First-principles data

MoPt3 [P63/mmc, hexagonal] / HISS / volume: 14.9 Å³/atom
CdAgCl3 [P-31m, trigonal] / r²SCAN-L / volume: 24.7 Å³/atom
ordered In2Se1.5S1.5 [Cm, monoclinic] / rVV10 / volume: 25.5 Å³/atom
Ca2SnO4 [Pbam], at 6 GPa / vdW-DF3-opt1 / volume: 12.4 Å³/atom; vs experiment: Ca2SnO4 (Pbam) at ambient pressure: volume = 13.02 Å³/atom (diffraction)